Within DFT (PBE), Heusler Co₂ZnGe is found to have a density of states within about 0.2 eV of the Fermi level of 0.691 states/eV per atom and a mean Fermi velocity of 2.470 10⁵ m/s.
Ag₆GaSb (P6̄m2) was studied in LDA+SOC, where its density of states within about 0.2 eV of the Fermi level equals 0.286 states/eV per atom.
CSi₂ (I4̄m2) was studied in WC, where its density of states within about 0.2 eV of the Fermi level equals 0.214 states/eV per atom.
Within DFT (PBEsol), Mn₂RuNbO₆ (R3) (remark: not the ground state) is found to have a density of states within about 0.2 eV of the Fermi level of 0.368 states/eV per atom, a spin polarisation near the Fermi level of 99.80 % and a largest spin moment on one atom of 4.245 μB.
barium cuprate (Cmmm) was studied in r2SCAN meta-GGA, where its density of states within about 0.2 eV of the Fermi level equals 0.351 states/eV per atom and its energy relative to the Cmcm structure equals 97.18 meV/atom.
Within AM05, A-site-ordered perovskite BaLaCo2O6 (P4/mmm) is found to have a density of states within about 0.2 eV of the Fermi level of 0.834 states/eV per atom, a spin polarisation near the Fermi level of -76.01 % and a largest spin moment on one atom of 1.760 μB.
Within DFT (PBEsol), Ag₄S₃ (R3̄m) (on the lattice of Ag4Se3) is found to have a density of states within about 0.2 eV of the Fermi level of 0.738 states/eV per atom.
cubic trivanadium silicide was studied in BLYP, where its density of states within about 0.2 eV of the Fermi level equals 1.635 states/eV per atom.
HfNb₂TiC₄ (C2/m) was studied in r2SCAN meta-GGA, where its density of states within about 0.2 eV of the Fermi level equals 0.309 states/eV per atom.
Within optB86b-vdW, TaNb₃C₄ (P6̄m2) (+0.8% biaxial strain in the (0001) plane) (remark: doubtful) is found to have a density of states within about 0.2 eV of the Fermi level of 0.456 states/eV per atom.
PdIrGe (P4/nmm) (on the lattice of PdNiGe) was studied in DFT (PBEsol), where its density of states within about 0.2 eV of the Fermi level equals 0.627 states/eV per atom.
HfPd2Te4Se2 (P3m1) was studied in LDA (VWN), where its density of states within about 0.2 eV of the Fermi level equals 0.481 states/eV per atom.
Fe₂PtPd (Cmmm) (at 4 GPa) was studied in r2SCAN meta-GGA, where its density of states within about 0.2 eV of the Fermi level equals 0.571 states/eV per atom, its mean Fermi velocity equals 4.902 10⁵ m/s, its spin polarisation near the Fermi level equals -50.39 % and its largest spin moment on one atom equals 3.151 μB.
GeSi₃C₆ (Cm) (+2% biaxial strain in the (001) plane) was studied in GFN1-xTB (tight binding) (remark: doubtful: it relaxed to a cell whose proportions differ from the given one's by over 8%), where its density of states within about 0.2 eV of the Fermi level equals 0.327 states/eV per atom, its energy relative to the unstrained cell equals 5.668 meV/atom and its mean in-plane stress, positive in tension equals 4.523 GPa.
Within DFT (PBE), WGeSi (I4mm) (+0.75% biaxial strain in the (001) plane) is found to have a density of states within about 0.2 eV of the Fermi level of 0.168 states/eV per atom, a mean Fermi velocity of 4.678 10⁵ m/s, an energy relative to the unstrained cell of 2.235 meV/atom and a mean in-plane stress, positive in tension of 3.199 GPa.
Within GFN1-xTB (tight binding), SnSi3C2Ge2 (P3m1) is found to have a density of states within about 0.2 eV of the Fermi level of 0.129 states/eV per atom, a shear modulus (Hill average) of 38.67 GPa, a Young's modulus (Hill average) of 102.6 GPa, an elastic constant C11 of 145.3 GPa, an elastic constant C12 of 75.80 GPa and an elastic constant C13 of 62.52 GPa.
SbBN₂ (P6̄m2) was studied in DFT-LDA, where its density of states within about 0.2 eV of the Fermi level equals 0.413 states/eV per atom.
Within r2SCAN meta-GGA, CaCu5-type lanthanum pentanickel is found to have a density of states within about 0.2 eV of the Fermi level of 0.706 states/eV per atom, a spin polarisation near the Fermi level of -57.59 % and a largest spin moment on one atom of 0.451 μB.
LuRu₃C (Pm3̄m) was studied in DFT (PBEsol), where its density of states within about 0.2 eV of the Fermi level equals 0.724 states/eV per atom.
Within r2SCAN meta-GGA, Ni₂AgSn (F4̄3m) is found to have a density of states within about 0.2 eV of the Fermi level of 0.605 states/eV per atom and a mean Fermi velocity of 5.911 10⁵ m/s.
Within DFT-LDA, Ni₃SnPbS₂ (R3̄m) (+1% biaxial strain in the (0001) plane) is found to have a density of states within about 0.2 eV of the Fermi level of 0.514 states/eV per atom.
CoV₂Se₄ (C2/m) (-1% uniaxial strain along [100]) was studied in rev-vdW-DF2, where its density of states within about 0.2 eV of the Fermi level equals 0.739 states/eV per atom.
Within TPSS, NbMo2S3Se3 (P3m1) is found to have a density of states within about 0.2 eV of the Fermi level of 0.284 states/eV per atom.
Experiment gives unstrained SrRuO3 (Pnma) an ordered moment of 1.4 μB (for Ru, neutron powder diffraction). Within DFT (PBEsol), monostrontium ruthenate (Imma) (+3% biaxial strain in the (001) plane, other dimensions held) is found to have a density of states within about 0.2 eV of the Fermi level of 0.436 states/eV per atom, a spin polarisation near the Fermi level of -43.16 %, a largest spin moment on one atom of 1.030 μB, an energy relative to the unstrained cell of 24.42 meV/atom and a mean in-plane stress, positive in tension of 10.54 GPa.